How well do first-principles methods describe Cr2AlC MAX phase (P63/mmc)?

Transverse speed of sound
- calculated, PBE+D3: 5.11 km/s
- calculated, vdW-DF-cx: 5.05 km/s
- calculated, RPBE: 4.9 km/s
- calculated, DFT-r2SCAN: 5.04 km/s
- calculated, r2SCAN+D3: 5.1 km/s
- calculated, DFT-PBEsol: 5.15 km/s
- calculated, DFT-PBE: 4.97 km/s
- calculated, revPBE: 4.92 km/s
- calculated, DFT-HSE06: 5.431 km/s
- calculated, SCAN: 5.02 km/s
- calculated, SevenNet-0 (machine-learned potential): 2.956 km/s
- calculated, DFT (LDA): 5.19 km/s
- calculated, MS2: 5 km/s
- calculated, AM05: 5.18 km/s
- lab: 4770 m/s, or 4.77 km/s (211 MAX phase)

Density
- calculated, r2SCAN+rVV10: 5.31 g/cm³
- calculated, DFT-r2SCAN: 5.27 g/cm³
- calculated, DFT-PBEsol: 5.51 g/cm³
- calculated, DFT (LDA): 5.65 g/cm³
- calculated, DFT-PBE: 5.32 g/cm³
- lab: 5.21 g/cm³ (ceramic)
- lab: 5.17 g/cm³ (polycrystal, dense hot-pressed sample)
- lab: 5.1 g/cm³
- lab: 5.24 g/cm³ (211 MAX phase)

Lattice constant c
- calculated, DFT-HSE06: 13.03 Å
- calculated, r2SCAN0: 13.34 Å
- calculated, vdW-DF3-opt2: 12.63 Å
- calculated, DFT-r2SCAN: 12.63 Å
- calculated, AM05: 12.61 Å
- calculated, SCAN: 12.73 Å
- calculated, DFT-PBEsol: 12.6 Å
- calculated, DFT-PBE: 12.69 Å
- calculated, OFR2: 12.72 Å
- calculated, HSEsol: 12.78 Å
- calculated, revTPSS: 12.67 Å
- calculated, BEEF-vdW: 12.75 Å
- calculated, revPBE: 12.79 Å
- calculated, PBE0: 12.97 Å
- lab: 12.82 Å (H phase)
- lab: 12.8 Å

Longitudinal speed of sound
- calculated, SevenNet-0 (machine-learned potential): 6.728 km/s
- calculated, rVV10: 8.12 km/s
- calculated, r2SCAN+rVV10: 8.15 km/s
- calculated, DFT-HSE06: 8.88 km/s
- calculated, DFT-PBEsol: 8.5 km/s
- calculated, RPBE: 7.97 km/s
- calculated, SCAN: 8.11 km/s
- calculated, PBE+D3: 8.34 km/s
- calculated, revPBE+D3: 8.42 km/s
- calculated, DFT-r2SCAN: 8.1 km/s
- calculated, BLYP: 7.71 km/s
- calculated, AM05: 8.54 km/s
- calculated, DFT (LDA): 8.59 km/s
- calculated, DFT-PBE: 8.13 km/s
- lab: 7.215 km/s (polycrystal, ultrasonic speeds of sound)
- lab: 7550 m/s, or 7.55 km/s (211 MAX phase)
- lab: 8000 m/s, or 8 km/s (approximate, from two later studies)

Shear modulus
- calculated, vdW-DF3-opt2: 136 GPa
- calculated, DFT-PBEsol: 147 GPa
- calculated, DFT (LDA): 152 GPa
- calculated, optB88-vdW: 129 GPa
- calculated, SevenNet-0 (machine-learned potential): 46.52 GPa
- calculated, DFT-HSE06: 164.3 GPa
- calculated, DFT-r2SCAN: 134 GPa
- calculated, revPBE+D3: 150 GPa
- calculated, rVV10: 129 GPa
- calculated, revPBE: 127 GPa
- calculated, DFT-PBE: 132 GPa
- calculated, AM05: 148 GPa
- calculated, r2SCAN+D4: 137 GPa
- calculated, PBE+D3: 143 GPa
- lab: 105 GPa (polycrystal, ultrasonic speeds of sound)
- lab: 116 GPa (sample of density 5.1 g/cm3)

Young's modulus
- calculated, DFT-PBE: 316 GPa
- calculated, rev-vdW-DF2: 324 GPa
- calculated, AM05: 358 GPa
- calculated, optB86b-vdW: 324 GPa
- calculated, DFT-r2SCAN: 317 GPa
- calculated, rVV10: 311 GPa
- calculated, RPBE: 299 GPa
- calculated, optB88-vdW: 309 GPa
- calculated, vdW-DF-cx: 334 GPa
- calculated, DFT (LDA): 368 GPa
- calculated, vdW-DF3-opt2: 327 GPa
- calculated, DFT-PBEsol: 355 GPa
- calculated, HSEsol: 279 GPa
- calculated, DFT-HSE06: 394.7 GPa
- lab: 288 GPa (sample of density 5.1 g/cm3)
- lab: 285 GPa (ceramic)
- lab: 282 GPa (polycrystal, parallel to compaction direction, sample density 4.94 g/cm3)
- lab: 245 GPa (polycrystal, ultrasonic speeds of sound)

Band gap
- calculated, DFT (LDA): 0.00 eV
- calculated, WC: 0.00 eV
- calculated, DFT-PBE: 0.00 eV
- calculated, DFT-HSE06: 0.00 eV
- calculated, r2SCAN+rVV10: 0.00 eV
- calculated, optB86b-vdW: 0.00 eV
- calculated, DFT-r2SCAN: 0.00 eV
- calculated, MS2: 0.00 eV
- calculated, DFT-PBEsol: 0.00 eV
- calculated, PBEsol+DMFT: 0.00 eV
- lab: 0 eV (MAX phase, a metal, no gap)

Lattice constant a
- calculated, r2SCAN0: 2.978 Å
- calculated, MS2: 2.845 Å
- calculated, rVV10: 2.856 Å
- calculated, DFT (LDA): 2.79 Å
- calculated, PBE0: 2.861 Å
- calculated, BEEF-vdW: 2.85 Å
- calculated, SCAN: 2.846 Å
- calculated, rev-vdW-DF2: 2.834 Å
- calculated, DFT-PBE: 2.842 Å
- calculated, r2SCAN+D4: 2.842 Å
- calculated, DFT-HSE06: 2.883 Å
- calculated, OFR2: 2.837 Å
- calculated, DFT-r2SCAN: 2.829 Å
- calculated, vdW-DF2: 2.902 Å
- lab: 2.86 Å
- lab: 2.858 Å (polycrystal)
- lab: 2.863 Å (powder XRD)

Poisson's ratio
- calculated, vdW-DF3-opt2: 0.202
- calculated, AM05: 0.209
- calculated, RPBE: 0.196
- calculated, DFT-HSE06: 0.201
- calculated, revPBE: 0.197
- calculated, SCAN: 0.188
- calculated, DFT-PBE: 0.201
- calculated, r2SCAN+D3: 0.182
- calculated, DFT-PBEsol: 0.208
- calculated, rVV10: 0.203
- calculated, vdW-DF2: 0.201
- calculated, DFT-r2SCAN: 0.183
- calculated, vdW-DF-cx: 0.201
- calculated, DFT (LDA): 0.213
- lab: 0.2

Debye temperature
- calculated, rev-vdW-DF2: 738 K
- calculated, DFT-HSE06: 811.3 K
- calculated, r2SCAN+D4: 746 K
- calculated, rVV10: 727 K
- calculated, DFT (LDA): 779 K
- calculated, DFT-PBE: 732 K
- calculated, DFT-r2SCAN: 738 K
- calculated, MS2: 733 K
- calculated, r2SCAN+rVV10: 744 K
- calculated, vdW-DF2: 683 K
- calculated, BEEF-vdW: 729 K
- calculated, HSE06+D3: 703 K
- calculated, HSEsol: 707 K
- calculated, DFT-PBEsol: 766 K
- lab: 648 K (211 MAX phase, calorimetric)